{"formula": "HgGeS", "sg": "P3m1, #156", "case": "(0001) plane strained biaxially by -2.4%", "xc": "DFT (LDA)", "calculated band gap [eV]": 0.00}
{"formula": "AgLiSO4", "sg": "I-4, #82", "xc": "DFT-PBEsol", "calculated band gap [eV]": 2.73}
{"formula": "Mo3S3Se2Te", "sg": "Cm", "case": "+1.5% biaxial strain in the (001) plane", "xc": "SCAN0", "calculated band gap [eV]": 1.83}
{"formula": "MgHg2Zn3S6", "sg": "Cm", "xc": "hybrid DFT (HSE06)", "calculated band gap [eV]": 2.14}
{"formula": "AgLiTi4", "sg": "P4/mmm, #123", "xc": "BEEF-vdW", "calculated band gap [eV]": 0.00}
{"formula": "GdOBr", "sg": "P4/nmm, #129", "xc": "hybrid DFT (HSE06)", "calculated band gap [eV]": 3.04}
{"formula": "CdPbNa2Cl6", "sg": "R3, #146", "case": "+1.5% strain applied along the [1-100] axis", "xc": "hybrid DFT (HSE06)", "calculated band gap [eV]": 4.56}
{"formula": "Hf2As2Se", "sg": "P-3m1, #164", "xc": "AM05", "calculated band gap [eV]": 0.00}
{"formula": "stannite CdCu2SiTe4", "sg": "I-42m, #121", "case": "(110) plane strained biaxially by +3%", "xc": "HISS+SOC", "calculated band gap [eV]": 1.13}
{"formula": "PbPtSeTe", "sg": "Pmn2_1, #31", "xc": "DFT (LDA)", "calculated band gap [eV]": 0.00}
{"formula": "Sr2CrO2Cl2", "sg": "I4/mmm", "case": "on the lattice of Sr2CoO2Cl2", "xc": "hybrid DFT (HSE06)", "calculated band gap [eV]": 3.48}
{"formula": "Pt4SiP", "sg": "R-3m, #166", "xc": "DFT-PBEsol", "calculated band gap [eV]": 0.00}
{"formula": "AlAu5In", "sg": "P4/mmm, #123", "xc": "r2SCAN+SOC", "calculated band gap [eV]": 0.00}
{"formula": "Bi2Be2LiNa", "sg": "P-3m1, #164", "xc": "HSE12", "calculated band gap [eV]": 0.94}
{"formula": "β-AlAgO2", "case": "(001) plane strained biaxially by -3.6%", "xc": "PBEsol+D3(BJ)", "calculated band gap [eV]": 0.83, "experiment": "unstrained AlAgO2 (orthorhombic β, Pna21): band gap = 2.95 eV"}
{"formula": "hexagonal CdSe", "xc": "hybrid DFT (HSE06)", "calculated band gap [eV]": 1.56, "experiment": "band gap = 1.8 eV (295 K)"}
{"formula": "In5P3As2", "sg": "I-4m2", "xc": "PBEsol+D3(BJ)", "calculated band gap [eV]": 0.23, "experiment": "In5P3As2 (alloy, F-43m): band gap = 0.93 eV (film, 4 K, photoluminescence)"}
{"formula": "ZrHf3Se5Te3", "sg": "P3m1, #156", "xc": "HISS+SOC", "calculated band gap [eV]": 0.00}
{"formula": "CB4Cl6O", "sg": "R3m, #160", "case": "P = 4.5 GPa", "xc": "DD-RSH-CAM", "calculated band gap [eV]": 6.73}
{"formula": "SnMnCa", "sg": "P4/nmm, #129", "xc": "hybrid DFT (HSE06)", "remark": "not the ground state", "calculated band gap [eV]": 0.00}
{"formula": "YBaBS4", "sg": "C2/m, #12", "case": "constrained to the BaBiBS4 lattice", "xc": "DD-RSH-CAM+SOC", "calculated band gap [eV]": 3.37}
{"formula": "D03 AlCu3", "xc": "MGGAC", "calculated band gap [eV]": 0.00}
{"formula": "WNbSSe3", "sg": "P3m1, #156", "case": "P = 8 GPa", "xc": "HISS", "calculated band gap [eV]": 0.00}
{"formula": "HPbOI", "sg": "C2/m, #12", "xc": "GW (G₀W₀@PBEsol)", "calculated band gap [eV]": 3.05}
{"formula": "AgTi2", "sg": "I4/mmm, #139", "case": "-1% strain applied along the [001] axis", "xc": "HSE12s", "calculated band gap [eV]": 0.00}
{"formula": "Ag3B", "sg": "P6_322, #182", "xc": "SCAN", "calculated band gap [eV]": 0.00}
{"formula": "Cd3S2Se", "sg": "Immm, #71", "xc": "hybrid DFT (HSE06)", "remark": "doubtful", "calculated band gap [eV]": 0.84}
{"formula": "V3ZrC4", "sg": "Pm-3m, #221", "case": "constrained to the ZrTa3C4 lattice", "xc": "DFT-PBEsol", "calculated band gap [eV]": 0.00}
{"formula": "HgPb3Te4", "sg": "R3m, #160", "xc": "r2SCAN+rVV10", "calculated band gap [eV]": 0.67}
{"formula": "Sn3Ti2S10", "sg": "P-3m1, #164", "case": "constrained to the Hf2Sn3S10 lattice", "xc": "DFT (LDA)", "calculated band gap [eV]": 0.15}
{"formula": "MgRb2CsCl5", "sg": "Immm, #71", "case": "constrained to the CsRb2MgBr5 lattice", "xc": "DFT (r2SCAN)", "calculated band gap [eV]": 4.84}
{"formula": "Al4N3P", "sg": "Cm, #8", "xc": "DFT (LDA)", "calculated band gap [eV]": 0.39}